First-principles data

formula & space group & case & method & remark & V/N [Å³ per atom] & expt. \\
\hline
TiAs & P-6m2 & -1% biaxial strain in the (0001) plane & r²SCAN & - & 17.3 & - \\
HfZrS$_3$Te & Cm & - & HSE06+D3(BJ) & - & 23.5 & - \\
RbAuH$_3$ & I4/mmm & - & r²SCAN & - & 16.3 & - \\
Lu$_3$RhNi$_2$ & P4/mmm & - & r2SCAN+rVV10 & - & 17.6 & - \\
MoP2 & Cmc21 & - & HSE06 & - & 14.4 & - \\
CaZnOS & P6$_3$mc & - & r²SCAN & - & 17.3 & - \\
ZrNbWPd & Immm & [010] axis strained uniaxially by -1% & PBEsol & - & 16.9 & - \\
monoclinic BaCO3 & P21/m & at 8 GPa & MACE-MPA-0 (machine-learned potential) & - & 12.6 & BaCO3 (Pnma) at ambient pressure: volume 15.23 Å³/atom (diffraction) \\
ScHfTi2O4 & P2/m & - & r²SCAN & - & 10.5 & - \\
Mg$_2$CdO$_3$ & Pmmm & - & PBEsol & - & 10.8 & - \\
Ca$_8$N$_2$P$_2$TeSe & Amm2 & - & LDA & - & 22.3 & - \\
Mg$_4$Mn$_4$Si$_3$Ge & I4mm & [110] axis strained uniaxially by +0.5% & PET-OMat-S (machine-learned potential) & not the ground state & 15.7 & - \\
Cs2SeSO5 & P1, No. 1 & - & HSE06 & - & 25.1 & - \\
ZnTiGa$_2$ & P4/mmm & - & HSE03 & - & 15.1 & - \\
Pb3S2Se & Immm & - & rSCAN & - & 27.3 & - \\
hcp Cu & P6$_3$/mmc & - & GFN1-xTB (tight binding) & - & 14.0 & Cu (Fm-3m): volume 11.79 Å³/atom (293 K, diffraction) \\